{"compound": "bismuth scandium oxide (BiScO3)", "space_group": "R-3c", "method": "MACE-MPA-0 (machine-learned potential)", "enthalpy of formation [eV atom⁻¹]": -2.44}
{"compound": "MnFePtNi", "space_group": "Cmmm", "method": "PBEsol", "enthalpy of formation [eV atom⁻¹]": 0.00}
{"compound": "Pt8Ni3Co", "space_group": "Pm-3m", "method": "PBE", "enthalpy of formation [eV atom⁻¹]": 0.21}
{"compound": "ordered PbGe2.5Si2.5", "space_group": "Pm", "method": "MACE-MPA-0 (machine-learned potential)", "enthalpy of formation [eV atom⁻¹]": 0.20}
{"compound": "WTi3Zr3N7", "space_group": "Cm", "method": "r2SCAN", "remark": "doubtful: it includes the strain energy of another functional's geometry", "enthalpy of formation [eV atom⁻¹]": -1.64}
{"compound": "PbSrAsBr", "space_group": "Pmm2", "method": "PBE+D3(BJ)", "enthalpy of formation [eV atom⁻¹]": -0.82}
{"compound": "GaInPAs", "space_group": "P3m1", "method": "MACE-MPA-0 (machine-learned potential)", "enthalpy of formation [eV atom⁻¹]": -0.26}
{"compound": "Sb5AsSe3Te3", "space_group": "P3m1", "method": "PET-OMat-S (machine-learned potential)", "remark": "doubtful: it includes the strain energy of another functional's geometry", "enthalpy of formation [eV atom⁻¹]": -0.09}
{"compound": "ordered Zr0.5Ti0.5O2", "space_group": "P21212", "method": "PBEsol", "remark": "doubtful: it includes the strain energy of another functional's geometry", "enthalpy of formation [eV atom⁻¹]": -3.27, "experimental value": "ZrTiO4 (alloy, Pbcn): formation enthalpy -2024 kJ/mol (298.15 K, oxide-melt solution calorimetry)"}
{"compound": "ZnFe5O8", "space_group": "Cm", "method": "PBE+U", "enthalpy of formation [eV atom⁻¹]": -1.70}
{"compound": "ordered Si0.5Sn0.5", "space_group": "P63/mmc", "method": "revPBE", "remark": "doubtful: it includes the strain energy of another functional's geometry", "enthalpy of formation [eV atom⁻¹]": 0.45}
{"compound": "ordered Ga0.8Al0.2N", "space_group": "Cm", "method": "PET-OMat-S+D3(BJ) (machine-learned potential)", "enthalpy of formation [eV atom⁻¹]": -0.80}
{"compound": "BAlAs2", "space_group": "P3m1", "method": "r2SCAN", "enthalpy of formation [eV atom⁻¹]": -0.10}
{"compound": "ZnK4As2", "space_group": "R-3m", "method": "PET-OMat-S (machine-learned potential)", "enthalpy of formation [eV atom⁻¹]": -0.46}
{"compound": "WTaCN", "space_group": "Pmm2", "method": "MS2", "remark": "doubtful: it includes the strain energy of another functional's geometry", "enthalpy of formation [eV atom⁻¹]": -0.61}
{"compound": "AlBNP", "space_group": "P3m1", "method": "rev-vdW-DF2", "enthalpy of formation [eV atom⁻¹]": -0.40}